Computed values

PBEsol predicts that K₂SCl₄ (I4/mmm, No. 139) (remark: doubtful) has a hole effective mass (harmonic mean over directions) of 5.631 m₀. PBEsol predicts that Ba₂AgAuSb₂ (Pc, No. 7) (-0.5% axial strain in the [100] direction) has a strain energy of 0.133 meV per atom and a tension-positive uniaxial stress of -0.285 GPa. evGW0@PBEsol gives In2O3 (R-3) (+0.75% shear strain between [11-20] and [1-100]) a calculated lowest direct band-gap energy E_dir of 2.497 eV. Experiment gives unstrained In2O3 (Ia-3) a band gap of 2.6 eV. PBEsol gives PbSbO₂I (Cmcm, No. 63) a K0 of 48 GPa. PBEsol predicts that Y₂Ni₂Te (P-6m2, No. 187) (-2% equibiaxial strain in (0001)) has a density of states within about 0.2 eV of the Fermi energy of 1.110 states/eV per atom, a strain energy of 7.114 meV per atom and an average in-plane stress (σxx + σyy)/2 (tensile > 0) of -2.780 GPa. LDA gives Ba₂SrB₂O₆ (R-3m, No. 166) a ΘD (elastic) of 361.8 K. PBEsol gives MgZr₃O (Pm-3m, No. 221) a longitudinal wave speed cL in a polycrystal of 5.340 km/s, a polycrystalline transverse sound velocity of 2.280 km/s and a ΘD (elastic) of 293.7 K. Stillinger-Weber (force field) gives HgCd₄STe₄ (R3m, No. 160) (+1.6% equibiaxial strain in (0001)) a mean atomic volume of 32.6 Å^3/atom. PBEsol gives magnesium germanium nitride (R3m, No. 160) a mean atomic volume of 12.0 Å^3/atom. r2SCAN predicts that bismuth metasilicate (Cmc2₁, No. 36) (-1.5% equibiaxial strain in (100), other strain components zero) has a static k value of 34.7. When unstrained Bi2SiO5 (orthorhombic, Cmc21) is measured, the static permittivity is 30. PBEsol predicts that TiAg (P4/mmm, No. 123) has a mean atomic volume of 16.2 Å^3/atom. In experiments on TiAg (P4/mmm), the volume is 17.17 Å³/atom (diffraction). DSH gives TeCl₃ (Cm, No. 8) (4 GPa) a calculated lowest direct band-gap energy E_dir of 4.447 eV. SevenNet-0 (machine-learned potential) gives BaSrGa₂Al₂ (P4mm, No. 99) a C44 of 11.65 GPa, a VRH Poisson's ratio of 0.339, a longitudinal wave speed cL in a polycrystal of 3.201 km/s, a polycrystalline transverse sound velocity of 1.581 km/s and a ΘD (elastic) of 175.2 K. r2SCAN+D3(BJ)-ATM predicts that BaCaGa₄O₈ (Imm2, No. 44) (20 GPa) has a calculated lowest direct band-gap energy E_dir of 4.182 eV. PBEsol gives Ba₃PCl₃ (Pm-3m, No. 221) a calculated lowest direct band-gap energy E_dir of 0.802 eV. r2SCAN gives Ag₂LaInSi (I4mm, No. 107) a mean atomic volume of 22.1 Å^3/atom. PBEsol predicts that TaNiCuZn (F-43m) has a density of states within about 0.2 eV of the Fermi energy of 0.390 states/eV per atom, an average vF of 3.639 10⁵ m/s, a G_VRH of 55.99 GPa, an E_Hill of 153.3 GPa, a C11 of 223.8 GPa and a C12 of 181.7 GPa. WC predicts that InGa2As2Sb (P3m1) has a mean atomic volume of 26.5 Å^3/atom. mBEEF predicts that MgPb₃SnTe₅ (R3m, No. 160) has a calculated energy band gap of 0.55 eV. r2SCAN-L gives TaRh₂Cu (Fm-3m, No. 225) a density of states within about 0.2 eV of the Fermi energy of 0.273 states/eV per atom and an average vF of 4.550 10⁵ m/s. r2SCAN gives Pb₃MgGeTe₅ (R3m, No. 160) (at the lattice parameters of Pb₃MgSnTe₅) a min. optical phonon freq. at Γ (imag. as negative) of -48.03 cm^-1. HSEsol+SOC predicts that Ti2Nb (Cmcm) has a calculated energy band gap of 0.00 eV. As measured, Ti2Nb (phase not stated) has a band gap of 0 eV (a metal, no gap). r2SCAN+D3(BJ) gives Bi₃SbTe₄I₄ (P3m1, No. 156) a hole effective mass (harmonic mean over directions) of 0.839 m₀, a highest Γ-point phonon frequency of the simulation cell of 162.6 cm^-1 and an alloy formation enthalpy from the P3m1 parent compounds BiTeI and SbTeI of -0.629 meV per atom. HSE12s gives Ta₃MnRh₄ (I4/mmm, No. 139) a calculated energy band gap of 0.00 eV. r2SCAN gives Ti₅Pb (Cmmm, No. 65) a mean atomic volume of 18.2 Å^3/atom. LAK gives In₂AsBi (I-42d, No. 122) a mean atomic volume of 35.4 Å^3/atom. r2SCAN+D4 gives Na₂HOBr (P2₁/m, No. 11) an ε∞ (isotropic average) of 2.567 and a directionally averaged long-wavelength refractive index of 1.602. N12 gives CoIn₂ (I4/mcm, No. 140) (remark: doubtful) a density of states within about 0.2 eV of the Fermi energy of 0.741 states/eV per atom. OFR2 gives HfNb₃ (Fm-3m, No. 225) a density of states within about 0.2 eV of the Fermi energy of 1.637 states/eV per atom and an average vF of 4.509 10⁵ m/s. rev-vdW-DF2 predicts that Sr₃InO (Pm-3m, No. 221) (-2% equibiaxial strain in (001)) (remark: doubtful) has a strain energy of 3.517 meV per atom. PBEsol predicts that HfTi₂NbN₄ (Pmm2, No. 25) (remark: without LO-TO splitting) has a highest optical phonon frequency at Γ of 720 cm^-1. SevenNet-0 (machine-learned potential) predicts that Hg₃S₂Se (R3m, No. 160) (remark: without LO-TO splitting) has a highest optical phonon frequency at Γ of 247 cm^-1.